Calculated properties

When rhombohedral trimagnesium diborate [R-3] is calculated with HSE06, the magnetic moment per atom is 0.0 Bohr magnetons per atom. When MoTeSe [Pnnm] is calculated with HSE06, the calculated band-gap energy is 1.2 eV. We ran r²SCAN+rVV10 on tetragonal ordered Mg0.2Cd0.4Zn0.4Se [I-4m2] and found that its calculated band-gap energy is 1.6 eV. We ran r²SCAN on monoclinic calcium magnesium nitride Ca5Mg4N6 [C2/m] and found that its shear modulus G is 62 GPa and its E is 153 GPa. When orthorhombic Ba7Cu4PdIr4O24 [Cmm2] is calculated with r²SCAN+U, the maximum local magnetic moment is 1.04 μB, the Js is 0.00 T and the magnetic energy difference ΔE = E_other − EFM (lowest-energy other order) is -22 meV per magnetic atom. When MgCdS2 [R32] is calculated with HSE06, the calculated band-gap energy is 3.1 eV. We ran r²SCAN on the (100) face of cubic Th-Cu-Cd compound ThCu4Cd [F-43m] and found that its surface energy per unit area is 1.6 J/m^2. We ran r²SCAN on monoclinic calcium lead sulfide Ca3PbS4 [C2/m] and found that its V/N is 24 Å^3/atom. We ran r²SCAN+rVV10 on the (0001) surface of Pt3In2P2 [R-3m] and found that its surface energy per unit area is 1.1 J/m^2. We ran r²SCAN on rhombohedral RbSr2IO6 [R-3] and found that its formation enthalpy is -1.9 eV atom⁻¹. When Bi2Mn(TeO6)(SeO4)2 [P-31c] is calculated with r²SCAN+rVV10, the maximum local magnetic moment is 2.48 μB, the Js is 0.00 T and the magnetic energy difference ΔE = E_other − EFM (lowest-energy other order) is -5 meV per magnetic atom. When triclinic Mn3H13P7O17 [P1] is calculated with r²SCAN+U+rVV10 (remark: the magnetic order is undecided), the maximum local magnetic moment is 4.29 μB, the Js is 0.00 T and the magnetic energy difference ΔE = E_other − EFM (lowest-energy other order) is -2 meV per magnetic atom. When trigonal calcium zinc phosphide CaZn2P2 [P-3m1] is calculated with r²SCAN, the bulk modulus K is 74 GPa. We ran r²SCAN+rVV10 on BaIn3NbMo11S12 [Pm] and found that its shear modulus G is 27 GPa and its E is 70 GPa. We ran GGA-PBEsol on CoGa [P213] and found that its shear modulus G is 70 GPa and its E is 185 GPa. When orthorhombic titanium silver carbide Ti2AgC [Cmcm] is calculated with r²SCAN, the crystal density is 6.43 g/cm3, the cohesive energy per atom is 5.50 eV atom⁻¹ and the D(EF) is 0.597 per eV per atom. When orthorhombic barium copper scandium selenide BaCuScSe3 [Cmcm] is calculated with r²SCAN, the shear modulus G is 32 GPa and the E is 80 GPa. When defect chalcopyrite manganese gallium sulfide is calculated with HSE06, the calculated band-gap energy is 3.5 eV. In experiments on MnGa2S4 (I-4), the band gap is 3.47 eV (single crystal, in the basal plane, spectroscopic ellipsometry). We ran RPA, on RPBE's structures on the (0001) face of trigonal Ir-Pt compound Ir2Pt [P-3m1] (sites: 2) and found that its CO adsorption energy (RPA) is -1.12 eV. When cubic perovskite barium titanium oxide is calculated with r²SCAN, the V/N is 13 Å^3/atom. When it is measured, the volume is 13.14 Å³/atom (298 K, diffraction). When triclinic yttrium tungsten molybdenum oxide Y5W4Mo2O26 [P-1] is calculated with r²SCAN+U, the formation enthalpy is -2.7 eV atom⁻¹. When Ga3AlO6 [Pna21] is calculated with r²SCAN+rVV10, the electron DOS mass is 0.30 mₑ, the density of states effective mass of holes mdh is 9.23 mₑ, the smallest splitting between the lowest and next conduction bands near the conduction band minimum is 2.05 eV, the m*e along the lightest axis is 0.30 mₑ, the heaviest principal electron mass is 0.31 mₑ and the absolute CBM offset between spin channels is 0.00 eV. When Li2Ni5O6 [P-3m1] is calculated with r²SCAN+U+rVV10 (remark: the magnetic order is undecided), the maximum local magnetic moment is 1.68 μB, the Js is 0.00 T and the magnetic energy difference ΔE = E_other − EFM (lowest-energy other order) is -88 meV per magnetic atom. We ran r²SCAN on orthorhombic yttrium nickel germanide Y4Ni3Ge [Pmm2] and found that its bulk modulus K is 80 GPa. We ran r²SCAN on hexagonal Hf2ZrNbMoC5 [P6_3mc] and found that its formation enthalpy is -0.8 eV atom⁻¹. When rhombohedral sodium bismuthate(V) [R3c] is calculated with r²SCAN, the V/N is 13 Å^3/atom. In experiments on NaBiO3 (R-3), the volume is 14.30 Å³/atom (diffraction). When CsCd4Al5Te12 [P1] is calculated with HSE06+D3, the formation enthalpy is -0.6 eV atom⁻¹. We ran r²SCAN on monoclinic Pr3AsO6 [Cc] and found that its crystal density is 6.05 g/cm3. We ran r²SCAN on the (111) face of cubic ordered K0.875Na0.125 [Fm-3m] (remark: perhaps lowered by a distortion) and found that its surface energy per unit area is 0.2 J/m^2. When monoclinic calcium magnesium beryllium fluoride Ca7Mg16BeF48 [Cm] is calculated with r²SCAN0, the calculated band-gap energy is 9.9 eV. When monoclinic barium tantalum oxide Ba7Ta6O21 [C2/m] is calculated with r²SCAN, the bulk modulus K is 121 GPa. We ran r²SCAN on Zn2PtO4 [P4122] and found that its crystal density is 8.31 g/cm3, its decomposition energy (negative if stable) is -30 meV/atom and its cohesive energy per atom is 4.09 eV atom⁻¹.